DFT results

At the r2SCAN+rVV10 level, Hf3NbCN2 in I4mm, no. 107 shows a volume of 13 Å^3/atom.
According to PBEsol, the lanthanum copper germanide La2CuGe in Fm-3m, no. 225 has a volume of 24 Å^3/atom.
At the r2SCAN+SOC level, InAl2NAs2 in Cm, no. 8 (at 8 GPa) shows a volume of 18 Å^3/atom.
At the HSE06 level, MgCd3B8 in P6/mmm shows a volume of 11 Å^3/atom.
According to r2SCAN, SrCa2Ni3Si6 in C2/m has a volume of 18 Å^3/atom.
At the r2SCAN+rVV10 level, L12 TiIr3 shows a volume of 14 Å^3/atom. As measured, it has a volume of 14.21 Å³/atom (diffraction).
According to rev-vdW-DF2, Sn3Si6C in Imm2 (+3% biaxial strain in the (001) plane) has a volume of 23 Å^3/atom.
At the LDA level, intermetallic CaYSn2 in P4/mmm, no. 123 shows a volume of 25 Å^3/atom.